Computed values

1. ScPt5P [P4/mmm]: r2SCAN incompressibility 225 GPa
2. Co8WTiTa2 [P-4m2, no. 115], at 4 GPa: N12 electronic density of states near the Fermi level (within about 0.4 eV) 1.581 states/eV per atom, spin polarization near the Fermi level -8.40 %, maximum local spin moment 0.304 μB
3. TiAlLaO5 [C2/c, no. 15], under biaxial strain of +1.5% in the (001) plane: HSE06 calculated VBM–CBM gap 5.27 eV
4. Ag2Ni4Mg5Li7 [Cm, no. 8], under biaxial strain of +1% in the (001) plane: HSE06 calculated VBM–CBM gap 0.00 eV
5. Na2H16SO12 [P-1], +1.5% biaxial strain in the (001) plane: r2SCAN+D3(BJ) volume 8.5 Å^3/atom [experiment: unstrained Na2H16SO12 (P-1): volume = 8.45 Å³/atom (293 K, diffraction)]
6. In2Si2O7 [C2/m, no. 12], ε_[001] = -1.6%, uniaxial: HSE06 distance from Si to its farthest first-shell neighbor 1.631 Å, average lateral strain 0.554 %
7. C10H8Cl2AuI2N2 [P-1, no. 2]: PBEsol (remark: doubtful: a missing or small moment may come from starting with too little spin, or none) electronic density of states near the Fermi level (within about 0.4 eV) 0.110 states/eV per atom
8. Ga5H9 [I4mm], at 2 GPa: HSEsol calculated VBM–CBM gap 2.78 eV
9. Y2CoPdC [P4/mmm], +1% biaxial strain in the (001) plane: SevenNet-0 (machine-learned potential) volume 18.1 Å^3/atom
10. CaInSn4 [Immm], on the lattice of SrInSn4: PBEsol electronic density of states near the Fermi level (within about 0.2 eV) 0.480 states/eV per atom
11. NiAgCuCa2O2S2 [I-4m2, no. 119]: PBEsol volume 14.4 Å^3/atom
12. Al3Ga3S6TeSe2 [Cm]: PET-OMAD-S (machine-learned potential) volume 22.9 Å^3/atom
13. MgPbSrH6 [P3m1, no. 156], +3.6% [0001]/[1-100] shear strain: optB86b-vdW calculated VBM–CBM gap 1.47 eV
14. In2YNaCl6 [R3, no. 146]: PBEsol (remark: without LO-TO splitting) highest optical phonon frequency at Γ 271 cm⁻¹
15. Ag2CuAl4 [R3m], -1% biaxial strain in the (0001) plane: HSE06 calculated VBM–CBM gap 0.00 eV
16. Pt5Eu [P6/mmm, no. 191]: PET-OMat-S (machine-learned potential) polycrystalline shear modulus in the Voigt-Reuss-Hill approximation 70.29 GPa, isotropic Young's modulus in the Voigt–Reuss–Hill (VRH) scheme 184.4 GPa, c11 231.9 GPa, c12 107.7 GPa, c13 120.2 GPa, c33 334.0 GPa
17. Al4PbBaSe4Te4 [C222, no. 21]: PBEsol calculated VBM–CBM gap 1.79 eV
18. Ba2CoZnN2 [Pmmm]: PBEsol+SOC electronic density of states near the Fermi level (within about 0.4 eV) 0.361 states/eV per atom, maximum local spin moment 0.651 μB, largest absolute orbital contribution to an atom's magnetic moment 0.047 μB
19. RaP2O6 [P-31m, no. 162]: M05 calculated VBM–CBM gap 6.84 eV
20. Ag2Mo [Immm, no. 71]: SevenNet-0 (machine-learned potential) (remark: without LO-TO splitting) highest optical phonon frequency at Γ 153 cm⁻¹
21. ZnAuPt2Ba4 [P-6m2, no. 187], under biaxial strain of +2.4% in the (11-20) plane: PBEsol electronic density of states near the Fermi level (within about 0.2 eV) 0.742 states/eV per atom
22. SnGeSe2 [C2/m]: r2SCAN volume 24.6 Å^3/atom
23. ordered GaAs0.75Sb0.25 [P-4m2, no. 115]: MS1 calculated Eg (direct) 0.234 eV [experiment: GaAs0.75Sb0.25 (alloy, F-43m): band gap = 1.08 eV (film, 300 K, photoemission)]
24. 1T-PtSe2 [P-3m1], +0.75% biaxial strain in the (0001) plane: LDA lowest ω_opt(Γ) (< 0 if imaginary) 162.2 cm⁻¹
25. VCuO3 [Im-3, no. 204], under biaxial strain of +1.6% in the (111) plane: r2SCAN volume 9.5 Å^3/atom
26. Co3Ir [Imm2, no. 44], under biaxial strain of -1.6% in the (001) plane: r2SCAN electronic density of states near the Fermi level (within about 0.2 eV) 0.760 states/eV per atom, average Fermi velocity 3.455 10⁵ m/s, spin polarization near the Fermi level -44.59 %, maximum local spin moment 1.824 μB
27. BiPb3O6 [R-3, no. 148]: HSEsol electronic density of states near the Fermi level (within about 0.2 eV) 0.092 states/eV per atom
28. Bi3SbTe6 [R-3m, no. 166], at 2 GPa: rev-vdW-DF2 (remark: doubtful: the gap is so narrow that the bands may be crossed or inverted) calculated VBM–CBM gap 0.13 eV
29. PtVS4 [Cm, no. 8], collinear up-up-down state: rev-vdW-DF2 calculated VBM–CBM gap 0.00 eV
30. CuGa2Te4 [Aem2]: HSE06 calculated VBM–CBM gap 0.00 eV
31. WTi2IrO8 [Cmm2], at 15 GPa: PBEsol volume 10.1 Å^3/atom
32. NiAs-type BaO, under biaxial strain of -1% in the (10-10) plane: HSE06 volume 20.2 Å^3/atom